Simulation summary

- Ba2LaRuO6 (P-1, no. 2), Ba-site Y (YBa), 1 in 6: GGA-PBEsol (remark: not the ground state) theoretical width of the largest electronic gap close to E_F 1.474 eV, theoretical E_LUMO − E_HOMO 0.000 eV
- M'-YTaO4 (P2/c), N substituting for O (3-fold site), 12.5% N: GGA-PBEsol theoretical width of the largest electronic gap close to E_F 2.542 eV, theoretical E_LUMO − E_HOMO 0.378 eV; vs experiment: YTaO4 (P2/c): optical gap = 5.1 eV (at an unstated temperature, from absorption and luminescence, on a powder)
- 2H-WS2 (P6_3/mmc, no. 194): MS0 theoretical width of the largest electronic gap close to E_F 1.220 eV, theoretical E_LUMO − E_HOMO 1.220 eV; vs experiment: band gap = 1.4 eV (2H, bulk, indirect)
- Al3B5N5P3 (Cm), neutral B interstitial, 32-atom cell: HSE06+D3(BJ) theoretical width of the largest electronic gap close to E_F 1.471 eV, theoretical E_LUMO − E_HOMO 0.465 eV, total magnetic moment per cell 1 μ_B, highest spin magnetic moment among all atomic sites 0.244 μ_B
- In4Al2P5As (Cm, no. 8), P-site S (SP) (site 3 of 5), 1 in 15: HSE theoretical width of the largest electronic gap close to E_F 1.744 eV, theoretical E_LUMO − E_HOMO 0.000 eV
- Cs4HClBr2 (P2/m, no. 10), Br-site S (SBr) (site 2 of 2), 1 in 8: HSE theoretical width of the largest electronic gap close to E_F 3.082 eV, theoretical E_LUMO − E_HOMO 1.052 eV, total magnetic moment per cell 1 μ_B
- Al4CN2O (I-42m, no. 121), C-site Si (SiC), 1 in 5: LDA theoretical width of the largest electronic gap close to E_F 1.123 eV, theoretical E_LUMO − E_HOMO 1.123 eV
- MgMnO2 (P2_1/m, no. 11), neutral antisite Mn on the Mg sublattice (MnMg) (site 2 of 2), 32-atom cell: HSE theoretical width of the largest electronic gap close to E_F 3.152 eV, theoretical E_LUMO − E_HOMO 3.152 eV, total magnetic moment per cell 5 μ_B, highest spin magnetic moment among all atomic sites 4.523 μ_B
- RbKMg2Bi2 (P4mm), neutral Rb vacancy, 24-atom cell: r²SCAN theoretical width of the largest electronic gap close to E_F 0.988 eV, theoretical E_LUMO − E_HOMO 0.000 eV
- Cd5ZnS5Te (P3m1), neutral S vacancy (site 2 of 5), 36-atom cell: B3PW91 theoretical width of the largest electronic gap close to E_F 1.215 eV, theoretical E_LUMO − E_HOMO 1.215 eV
- zinc-blende CdSe, Cd-site Sn (SnCd), 1 in 16: HSE theoretical width of the largest electronic gap close to E_F 0.982 eV, theoretical E_LUMO − E_HOMO 0.982 eV; vs experiment: undoped CdSe (sphalerite, F-43m): band gap = 1.7 eV (300 K, direct)
- YVO4 (I41/amd): DSH+SOC theoretical width of the largest electronic gap close to E_F 6.171 eV, theoretical E_LUMO − E_HOMO 6.171 eV; vs experiment: optical gap = 4.0 eV (approximate absorption edge)
- YAlO3 perovskite: optB88-vdW theoretical width of the largest electronic gap close to E_F 5.680 eV, theoretical E_LUMO − E_HOMO 5.680 eV
- Al4GaP3As2 (Cm, no. 8), neutral antisite As on the P sublattice (AsP) (site 1 of 3), 30-atom cell: HSE theoretical width of the largest electronic gap close to E_F 1.945 eV, theoretical E_LUMO − E_HOMO 1.945 eV
- FrBrCl3 (P1, no. 1): HSE theoretical width of the largest electronic gap close to E_F 3.964 eV, theoretical E_LUMO − E_HOMO 3.964 eV
- Cu2Ga2Se3Te (C2), Hg substituting for Ga, 25% Hg: mTASK theoretical width of the largest electronic gap close to E_F 0.859 eV, theoretical E_LUMO − E_HOMO 0.000 eV
- FeB2O4 (C2/c, no. 15), Fe-site Cu (CuFe), 1 in 4: r²SCAN0 (remark: not the ground state; doubtful) theoretical width of the largest electronic gap close to E_F 2.466 eV
- Cd3HgTe4 (P-4m2): r²SCAN theoretical width of the largest electronic gap close to E_F 0.676 eV, theoretical E_LUMO − E_HOMO 0.676 eV; vs experiment: Cd0.75Hg0.25Te (alloy, F-43m): optical gap = 1.15 eV (film, electrodeposited as x = 0.72, annealed at 300 C with Hg loss, optical absorption)
- HfSn4Se10 (P-3m1, no. 164): HSE06+D3(BJ) theoretical width of the largest electronic gap close to E_F 1.226 eV, theoretical E_LUMO − E_HOMO 1.226 eV
- GaAlS3 (R32), neutral Al vacancy, 70-atom cell: HSE12s theoretical width of the largest electronic gap close to E_F 1.738 eV, total magnetic moment per cell 3 μ_B, highest spin magnetic moment among all atomic sites 0.406 μ_B
- Ba3As2O8 (R-3m, no. 166), O-site S (SO) (2-fold site), 1 in 16: HSE theoretical width of the largest electronic gap close to E_F 5.167 eV, theoretical E_LUMO − E_HOMO 5.167 eV
- In4P3Sb (Pmm2, no. 25), neutral antisite In on the Sb sublattice (InSb), 32-atom cell: AK13 theoretical width of the largest electronic gap close to E_F 0.254 eV, theoretical E_LUMO − E_HOMO 0.254 eV
- Sc3Ga3Al2N8 (Cmm2, no. 35): HSE theoretical width of the largest electronic gap close to E_F 3.711 eV, theoretical E_LUMO − E_HOMO 3.711 eV
- Y2GeO5 (C2/c, no. 15): GW (G0W0 from r²SCAN) theoretical width of the largest electronic gap close to E_F 6.080 eV, theoretical E_LUMO − E_HOMO 6.080 eV